DFT results

Q: What does HSE06@PBE give for Ga2SeS (space group P63mc)?
A: The calculated bandgap is 1.93 eV.

Task: estimate the PBE+D3 result for a neutral H vacancy (site 1 of 2) in Mg3H4O5 (space group P-3m1) (48-atom cell).
Answer: net magnetic moment of the simulation cell (spin only) 1 μ_B and largest atomic spin magnetic moment 0.722 μ_B

Task: estimate the DFT-PBE result for a neutral germanium monovacancy in Si5C4Ge (space group I-4) (cell size N_atoms = 40).
Answer: mean outward relaxation of the nearest neighbours around the defect -0.247 Å and displacement d_max of the most displaced host atom 0.333 Å

Task: estimate the DFT (LDA) result for a nitrogen-for-carbon substitution (site 2 of 2) in 4H-silicon carbide (with 6.25% nitrogen) (remark: doubtful).
Answer: net magnetic moment of the simulation cell (spin only) 0.000 μ_B and largest atomic spin magnetic moment 0.000 μ_B

Task: estimate the WC result for TiRuO4 (space group P-421m).
Answer: D(E) averaged from about 0.4 eV below to about 0.4 eV above EF 0.520 states/eV per atom

Task: estimate the vdW-DF-cx result for a 2D sheet of Ga2TeSe (space group P-3m1) (1-layer).
Answer: calculated Eg (direct) 1.344 eV
Measurements on GaTe0.5Se0.5 (alloy, monoclinic, C2/m) find a band gap of 1.8 eV (nanostructure, photoluminescence).

Task: estimate the DFT-PBE result for In3PAsSb (space group P1).
Answer: V/N 30.6 Å3/atom

Task: estimate the DFT-PBE result for the cubic Mo4GaS8 (001) surface (14.7 Å thin film).
Answer: D(E) averaged from about 0.2 eV below to about 0.2 eV above EF 0.435 states/eV per atom, spin polarization near the Fermi level -18.94 % and largest atomic spin magnetic moment 0.133 μ_B

Q: What does DFT-PBEsol give for the (100) surface of Zr2Ti2NbN5 (space group C2/m) (13.4 Å film)?
A: The calculated bandgap is 0.00 eV.

Task: estimate the DFT-PBE result for a phosphorus-for-arsenic substitution in InGaAsSb (space group P3m1) (1 out of 9).
Answer: D(E) averaged from about 0.4 eV below to about 0.4 eV above EF 0.107 states/eV per atom

Q: What does DFT (r2SCAN) give for the PdNiSi2 (100) surface (space group Pmn21) (11.9 Å thin film)?
A: The D(E) averaged from about 0.2 eV below to about 0.2 eV above EF is 0.368 states/eV per atom.

Task: estimate the DFT-PBEsol result for the (100) surface of γ-P3N5 (space group Imm2) (3.9 Å film).
Answer: work function φ 5.02 eV

Task: estimate the DFT-PBE result for a zinc-for-silicon substitution in Pd2GeSi (space group P21/m) (with 25% zinc).
Answer: D(E) averaged from about 0.4 eV below to about 0.4 eV above EF 0.247 states/eV per atom

Q: What does DFT-PBE give for the Al3BP4 (010) surface (space group Cm) (5.6 Å thin film)?
A: The mean nearest-neighbour (NN) spacing is 2.159 Å, the separation of the film's two opposite outermost atomic planes is 4.400 Å and the shortest interatomic contact is 1.927 Å.

Q: What does PBE+D3(BJ) give for a 2D sheet of arsenic tritelluride (space group C2/m) (1-layer)?
A: The conduction band minimum below the vacuum level is 4.04 eV.

Task: estimate the PET-OMAD-S (machine-learned potential) result for the (001) surface of BaAgO2 (space group Cmcm) (6.6 Å film).
Answer: surface energy 0.72 J/m^2